DFT results

HSE gives TiW$_2$ [P6$_3$/mmc, hexagonal] a density of states within about 0.4 eV of the Fermi energy of 0.371 states/eV per atom, a shear modulus (VRH average) of 91.94 GPa, a Young's modulus E in the Hill approximation of 243.9 GPa, an elastic tensor component C$_{11}$ of 388.6 GPa, an elastic tensor component C$_{12}$ of 163.5 GPa and an elastic tensor component C$_{13}$ of 160.2 GPa.

PET-OMat-S (machine-learned potential) gives Y$_2$FeC$_2$ [C2/m, monoclinic] (ε$_{biax}$ = +1.5% in the (001) plane) a strain energy E$_s$ of 5.176 meV/atom and a ⟨σ$_∥$⟩ (tension positive) of 3.387 GPa.

r²SCAN+rVV10 gives Bi$_2$Al$_2$Te$_3$S$_3$ [Pm, monoclinic] a V/N of 26.9 Å³ per atom.

PET-OMat-S+D3(BJ) (machine-learned potential) predicts that C$_3$H$_5$N$_3$O$_8$ [Cmc2$_1$, orthorhombic] (ε$_{biax}$ = -1.5% in the (001) plane) has a V/N of 10.3 Å³ per atom. Experimentally, unstrained C3H5N3O8 (Cmc21) has a volume of 10.48 Å³/atom (293 K, diffraction).

mBEEF predicts that TaTcIrIn [P4$_2$/mmc, tetragonal] (remark: doubtful: it includes the strain energy of another functional's geometry) has a heat of formation of -0.26 eV atom⁻¹.

GGA-PBEsol predicts that Nb$_4$Mn$_3$Fe [Pmmm, orthorhombic] (ε$_{biax}$ = -1.6% in the (010) plane) has a V/N of 13.6 Å³ per atom.

GGA-PBEsol predicts that AgAu$_5$In$_4$Sb$_4$ [P$\bar{1}$, triclinic] (at p = 1.5 GPa) has a V/N of 23.0 Å³ per atom.

LDA gives MnPdP [Pmmn] (spins up-up-down-down) a largest single-site spin moment (m$_{max}$) of 1.273 μ_B.

r²SCAN gives Co1 Ni1 Pt1 Si6 [#156] a V/N of 13.7 Å³ per atom.

r²SCAN predicts that ZrNi$_2$Zn$_3$ [P6/mmm, hexagonal] (remark: doubtful: the average over energy may be far from the value at the Fermi level itself, and can even change the other way) has a density of states within about 0.2 eV of the Fermi energy of 0.653 states/eV per atom.

rev-vdW-DF2 gives Ba$_2$AgNiSb$_2$ [P$\bar{6}$m2, hexagonal] (remark: doubtful: it includes the strain energy of another functional's geometry) a heat of formation of -0.69 eV atom⁻¹.

HSE gives AuZnInSe3 [Cm] (P1 order with 57% unlike pairs) a computed bandgap energy of 1.50 eV.